First-principles data

1. Ca2HfZrS6 (space group R3): HSE06@PBE calculated E_gap 2.69 eV
2. rutile germanium(IV) oxide(100) surface, 4.5 Å film: HSE06@PBE calculated E_gap 4.14 eV; vs experiment: bulk GeO2 (rutile, P42/mnm): band gap 4.68 eV (10 K, optical absorption)
3. Ga4Te3S, ultrathin sheet: vdW-DF-cx calculated E_gap 1.20 eV
4. GaAlN2(11-20) surface (space group R-3m), 8.8 Å film: HSE06@PBE calculated E_gap 1.55 eV
5. InGaAlP3 (space group Imm2), (010) surface, 8.0 Å film: GGA-PBE calculated E_gap 1.28 eV
6. stranskiite (CuZn2As2O8): PBE+D3(BJ) calculated E_gap 2.08 eV
7. rock-salt BaS (space group Fm-3m), (110) surface, 6.8 Å film: HSE06 hybrid DFT calculated E_gap 2.00 eV; vs experiment: bulk BaS (rock salt, Fm-3m): band gap 3.78 eV (indirect)
8. NiSi (nickel monosilicide) (space group Pmmn), (010) surface plane, 14.6 Å film: GGA-PBEsol calculated E_gap 0.00 eV; vs experiment: bulk NiSi (Pnma): band gap 0 eV (a metal, no gap)
9. 1T-SnSSe, ultrathin sheet, 5 layers: vdW-DF2 calculated E_gap 0.47 eV; vs experiment: SnSSe (alloy, P-3m1): band gap 1.59 eV (nanostructure, diffuse reflectance)
10. Al5PAs3Sb (space group R3m), (11-20) surface, 6.1 Å film: PBE+D3(BJ) calculated E_gap 0.18 eV
11. ferruccite (sodium borofluoride), (001) surface plane, 10.3 Å film: HSE06@PBE calculated E_gap 10.05 eV
12. Al2CO (aluminium monoxycarbide) (space group P-6m2): r2SCAN+rVV10 calculated E_gap 2.34 eV
13. w-BN (space group P63mc): r2SCAN meta-GGA calculated E_gap 5.71 eV; vs experiment: BN (hexagonal, P63/mmc): band gap 5.95 eV (single crystal, direct)
14. Co2SiGe (space group P2_1): r2SCAN0 (remark: doubtful: the step to a band edge, which was taken from another method's bands, may not hold here) calculated E_gap 0.53 eV
15. ScInN2 (space group P4/mmm): HSE06 hybrid DFT calculated E_gap 1.43 eV
16. Zn2SnO4 (dizinc stannate) (space group Pbam), (010) surface plane, 9.7 Å film: HSE06@PBE calculated E_gap 3.27 eV
17. Hg2SSe (space group P63mc), (10-10) surface, 7.5 Å film: HSE06 hybrid DFT calculated E_gap 1.11 eV
18. HfZrGe2O8 (space group I-4): SCAN calculated E_gap 4.46 eV
19. Zn5SeTe4 (space group I-4), (100) surface, 14.2 Å film: GGA-PBE calculated E_gap 1.24 eV
20. TaMoAs2I2 (space group Cm), sheet, 1 layer: DFT-LDA calculated E_gap 0.00 eV
21. PdAu(11-20) surface (space group P-6m2), 7.0 Å film: GGA-PBE calculated E_gap 0.00 eV
22. Hf4S5Se3 (space group Cm): r2SCAN+D3(BJ) calculated E_gap 1.10 eV
23. rock-salt MgS (space group Fm-3m): WC calculated E_gap 2.78 eV
24. Ga2SeS (space group P-3m1), ultrathin sheet, 2 layers: HSE06@PBE calculated E_gap 2.56 eV
25. titanium(IV) oxide-B(001) surface, 6.3 Å film: DFT-LDA calculated E_gap 2.36 eV; vs experiment: TiO2 (TiO2 (B), C2/m): band gap 3.0 eV (n-type)
26. Cd6Se2STe3 (space group P31m): HSEsol calculated E_gap 0.94 eV
27. RhAg3 (space group Cmmm): DFT-LDA calculated E_gap 0.00 eV
28. MgZnO2 (space group Pmn21): HSEsol calculated E_gap 3.38 eV; vs experiment: Mg0.5Zn0.5O (alloy): band gap 4.5 eV (film)
29. ZrGeO4 (space group Cmmm), (010) surface, 6.7 Å film: HSE06@PBE calculated E_gap 3.69 eV
30. SnGeSi4 (space group C222_1): HSE06@PBE calculated E_gap 0.94 eV
31. rock-salt NaBr (space group Fm-3m): HSE06 hybrid DFT calculated E_gap 5.46 eV; vs experiment: band gap 7.5 eV (NaCl structure, approximate value)
32. Ta2NbN3, (10-10)-oriented slab, about 14 Å thick (on the ordered crystal's own axes): GGA-PBEsol calculated E_gap 0.00 eV